Simulation summary

Task: estimate the LDA result for CaTiPt2In (I-4m2, no. 119).
Answer: atomic volume 19.8 Å³/atom

Q: What does HSE06 give for Heusler Co2MnGa (Fm-3m, no. 225) (+4.5% [111] uniaxial strain) (remark: doubtful)?
A: The atomic volume is 14.0 Å³/atom.

Q: What does HSE06 give for La3PbO2 (Fmmm, no. 69)?
A: The atomic volume is 23.7 Å³/atom.

Task: estimate the PBEsol result for B2 CoGa.
Answer: atomic volume 11.4 Å³/atom
Experimentally, it has a volume of 11.98 Å³/atom (diffraction).

Task: estimate the r²SCAN result for RbKSeS (P3m1, no. 156).
Answer: atomic volume 34.9 Å³/atom

Q: What does PET-MAD-S 1.6 (machine-learned potential) give for silver thioaluminate (AgAlS2) (P3m1, no. 156) ((0001) plane strained biaxially by +1.5%)?
A: The atomic volume is 18.8 Å³/atom.
When unstrained AgAlS2 (P3m1) is measured, the volume is 18.14 Å³/atom (diffraction).

Task: estimate the r²SCAN+D3(BJ) result for NTe2O (P-1, no. 2).
Answer: atomic volume 20.0 Å³/atom

Q: What does r²SCAN give for strontium pernitride (SrN2) (I4/mmm, no. 139)?
A: The atomic volume is 15.1 Å³/atom.

Task: estimate the PBEsol result for V2In (I4/mmm, no. 139) ((001) plane strained biaxially by -2%).
Answer: atomic volume 15.2 Å³/atom

Task: estimate the r²SCAN+rVV10 result for MoTaNbC3 (P-3m1, no. 164).
Answer: atomic volume 10.8 Å³/atom

Task: estimate the LDA result for Cu3Au-type HfPt3 ((001) plane strained biaxially by -1.5%).
Answer: atomic volume 15.2 Å³/atom
Experimentally, unstrained HfPt3 (P63/mmc) has a volume of 15.83 Å³/atom (diffraction).

Task: estimate the N12 result for SrP3 (C2/m, no. 12).
Answer: atomic volume 21.5 Å³/atom